How well do first-principles methods describe zincospiroffite (Zn2Te3O8)?

### Formation energy
| source | value | notes |
|---|---|---|
| r²SCAN0 | -1.268 eV/atom | calculated |
| hybrid DFT (HSE06) | -1.169 eV/atom | calculated |
| PBE+D3 | -1.176 eV/atom | calculated |
| r²SCAN, corrected for spin-orbit coupling | -1.267 eV/atom | calculated |
| r²SCAN+D4 | -1.318 eV/atom | calculated |
| PBE0 | -1.179 eV/atom | calculated |
| MACE-MPA-0 (machine-learned potential) | -1.36 eV/atom | calculated |
| DFT (r2SCAN) | -1.279 eV/atom | calculated |
| DFT (LDA) | -1.424 eV/atom | calculated |
| DFT-PBEsol | -1.258 eV/atom | calculated |
| revPBE+D3 | -1.088 eV/atom | calculated |
| DFT-PBE | -1.142 eV/atom | calculated |
| HSE06+D3 | -1.195 eV/atom | calculated |
| r²SCAN+rVV10 | -1.327 eV/atom | calculated |
| lab | -1722 kJ/mol, or -1.373 eV/atom | formation enthalpy, powder, 298.15 K, acid-solution calorimetry in 5 N HCl |

### Band gap
| source | value | notes |
|---|---|---|
| DFT-PBEsol | 3.22 eV | calculated |
| HSE06, corrected for spin-orbit coupling | 4.80 eV | calculated |
| r²SCAN, corrected for spin-orbit coupling | 3.86 eV | calculated |
| SCAN | 3.60 eV | calculated |
| DFT (LDA) | 3.13 eV | calculated |
| GW (G₀W₀@r²SCAN) | 5.41 eV | calculated |
| DD-r²SCANH with spin-orbit coupling | 5.69 eV | calculated |
| DFT (r2SCAN) | 3.89 eV | calculated |
| HSE06@PBE | 4.83 eV | calculated |
| hybrid DFT (HSE06) | 4.75 eV | calculated |
| PBE0 | 5.57 eV | calculated |
| DFT-PBE | 3.24 eV | calculated |
| r²SCAN0 | 5.89 eV | calculated |
| revPBE+D3 | 3.28 eV | calculated |
| lab | 3.75 eV | single crystal, optical absorption |

### Volume
| source | value | notes |
|---|---|---|
| r²SCANh | 14.7 Å³/atom | calculated |
| DFT (LDA) | 13.84 Å³/atom | calculated |
| MACE-MPA-0 (machine-learned potential) | 15.47 Å³/atom | calculated |
| PBE+D3 | 14.81 Å³/atom | calculated |
| DFT-PBE | 15.67 Å³/atom | calculated |
| PBE0 | 15.12 Å³/atom | calculated |
| hybrid DFT (HSE06) | 15.16 Å³/atom | calculated |
| DFT-PBEsol | 14.51 Å³/atom | calculated |
| r²SCAN+D3 | 14.45 Å³/atom | calculated |
| r²SCAN+D4 | 14.49 Å³/atom | calculated |
| PET-OMat-S (machine-learned potential) | 15.64 Å³/atom | calculated |
| r²SCAN0 | 14.59 Å³/atom | calculated |
| DFT (r2SCAN) | 14.78 Å³/atom | calculated |
| r²SCAN+rVV10 | 14.39 Å³/atom | calculated |
| lab | 14.82 Å³/atom | diffraction |

### Static dielectric constant
| source | value | notes |
|---|---|---|
| r²SCAN+D4 | 16.8 | calculated |
| DFT (r2SCAN) | 17 | calculated |
| DFT-PBEsol | 18.3 | calculated |
| DFT-PBE | 19.2 | calculated |
| PBE+D3 | 18.7 | calculated |
| revPBE+D3 | 18.9 | calculated |
| r²SCANh | 16.3 | calculated |
| PBE0 | 15.8 | calculated |
| HSE06+D3 | 15.8 | calculated |
| HSEsol | 15.8 | calculated |
| hybrid DFT (HSE06) | 15.7 | calculated |
| r²SCAN0 | 15.3 | calculated |
| DFT (LDA) | 17.5 | calculated |
| r²SCAN+D3 | 16.8 | calculated |
| lab | 16.2 | monoclinic, ceramic, microwave |